Calculated properties

LaPbAlTiO6 in P42/mmc, ε_biax = -3% in the (001) plane by PET-MAD-S 1.6 (machine-learned potential) -> E(ε) − E(0) 25.12 meV per atom, average in-plane normal stress (+ tensile, − compressive) -12.40 GPa
Nb5S8, sheet by RPBE (remark: doubtful) -> density of states within about 0.2 eV of the Fermi energy 0.358 states/eV per atom
HfGeO4 in Pc by LDA -> mean bond length between the Ge site and its 7 nearest neighbours 2.077 Å
ordered NiGe0.5Si0.5 in P21/m, ε_biax = +0.8% in the (100) plane by PBEsol -> volume per atom 12.6 Å^3/atom
intermetallic MoCoAl2 in P4/mmm by MACE-MPA-0 (machine-learned potential) (remark: without LO-TO splitting) -> highest optical phonon frequency at Γ 310 1/cm
niobium bismuth antimonide (Nb6BiSb) in Pm-3, ε_biax = -1.5% in the (001) plane by LDA (remark: doubtful) -> density of states within about 0.2 eV of the Fermi energy 0.438 states/eV per atom
ordered Ga0.5Al0.5As0.5Sb0.5 in R3m by PBE (remark: doubtful: the gap is so narrow that the bands may be inverted) -> effective mass of electrons 0.05 m_0
lithium silver oxide (LiAgO) in I4/mmm, input structure in space group I-4m2 by r2SCAN -> formation energy per atom -1.12 eV atom⁻¹
gallium scandium oxide (GaSc3O6) in R3, ε_biax = +2% in the (0001) plane by r2SCAN -> hole effective mass m_h* harmonically averaged over directions 1.191 m_0, E(ε) − E(0) 10.39 meV per atom, average in-plane normal stress (+ tensile, − compressive) 7.530 GPa
lanthanum niobium oxide (La3NbO7) in Cmcm, -3% strain applied along the [100] axis by PBE -> hole effective mass m_h* harmonically averaged over directions 2.507 m_0, E(ε) − E(0) 7.138 meV per atom, applied uniaxial stress (σ > 0 for tension) -4.817 GPa
intermetallic Co2Ni2CuPd in P3m1, -2% strain applied along the [0001] axis by PBE -> lattice parameter a 2.590 Å, unit-cell parameter c 24.47 Å, theoretical density 9.464 g cm⁻³, avg. NN distance r_NN 2.469 Å, shortest center-to-vertex distance in the Cu coordination polyhedron 2.517 Å, first-shell Cu bond distance (max.) 2.590 Å
Mg3CdSe2Te2 in Pmmm by r2SCAN -> theoretical minimum direct band gap 0.763 eV
InGaNSb in Pm by PET-OMAD-S (machine-learned potential) (remark: without LO-TO splitting) -> highest optical phonon frequency at Γ 696 1/cm
aluminum tantalum nitride (Al3Ta3N8) in Pm, ε_biax = -1.5% in the (001) plane by PBEsol -> theoretical energy gap 1.82 eV
PX-phase PbTiO3, ε_biax = -0.75% in the (001) plane by PET-MAD-S 1.6 (machine-learned potential) -> volume per atom 14.5 Å^3/atom; vs observed: unstrained PbTiO3 (I4/m): volume 14.65 Å³/atom (293 K, diffraction)
LiSbTe2 in P-3m1, -2% strain applied along the [0001] axis by r2SCAN -> volume per atom 28.4 Å^3/atom
indium gold antimonide (InAuSb2) in P3m1 by PET-OMat-S (machine-learned potential) -> formation energy per atom 0.03 eV atom⁻¹
magnesium silver telluride (Mg3Ag2Te4) in P-43m by PBE+D3(BJ) -> compression modulus 42 GPa
MoReSe4 in Cm by r2SCAN+rVV10 -> theoretical energy gap 0.00 eV
intermetallic Fe3Pt2Ni3 in Pmmm, ε_biax = +0.5% in the (010) plane by PBEsol -> density of states within about 0.2 eV of the Fermi energy 0.712 states/eV per atom, spin polarisation in the vicinity of the Fermi level -43.34 %, maximum site-projected spin moment 2.856 Bohr magnetons, E(ε) − E(0) 0.557 meV per atom, average in-plane normal stress (+ tensile, − compressive) 1.473 GPa
Mo3SnS8 in Imm2 by optB86b-vdW -> theoretical energy gap 0.00 eV
Sc4HfGeSi2O14 in Cm by r2SCAN -> theoretical density 4.288 g cm⁻³, avg. NN distance r_NN 1.785 Å, lattice parameter a 10.67 Å, b-axis length 8.678 Å, unit-cell parameter c 6.535 Å, ∠(a, c) of the conventional cell 114.5 deg
strontium zirconium cobalt arsenide (SrZrCo4As4) in C2/m, (110)-layered antiferromagnetic order by PBEsol -> theoretical energy gap 0.00 eV
palladium platinum germanide (PdPtGe) in Amm2, strained +5.4% in shear between [010] and [001] by PBE -> density of states within about 0.2 eV of the Fermi energy 0.227 states/eV per atom
ZrSi3C2Ge2 in R3m by PBEsol -> volume per atom 14.8 Å^3/atom
CuCo2O4 in Fd-3m by PBE -> formation energy per atom -0.98 eV atom⁻¹
ordered Na0.5Li0.5S in P3m1, P3m1 ordering, 50% unlike pairs by PBE -> lattice parameter a 4.268 Å, unit-cell parameter c 10.03 Å, theoretical density 1.974 g cm⁻³, avg. NN distance r_NN 2.470 Å
intermetallic GdZn2 in P6/mmm, at 3 gigapascals by PBEsol -> lattice parameter a 4.407 Å, unit-cell parameter c 3.352 Å, theoretical density 8.483 g cm⁻³, avg. NN distance r_NN 2.712 Å, mean bond length between the Gd site and its 14 nearest neighbours 3.090 Å
PdNb2S3Se3 in Cm by PBE+D3(BJ) -> theoretical energy gap 0.00 eV
NbSnS2 in P63/mmc by rSCAN (remark: doubtful) -> density of states within about 0.2 eV of the Fermi energy 0.342 states/eV per atom
MoSiC2 in P63mc, ε_biax = +2% in the (10-10) plane by PET-OMat-S (machine-learned potential) -> E(ε) − E(0) 10.59 meV per atom, average in-plane normal stress (+ tensile, − compressive) 7.409 GPa
intermetallic CaAg in Cmcm, ε_biax = -0.5% in the (001) plane by MACE-MPA-0 (machine-learned potential) -> volume per atom 27.2 Å^3/atom; vs observed: unstrained CaAg (Cmcm): volume 27.05 Å³/atom (diffraction)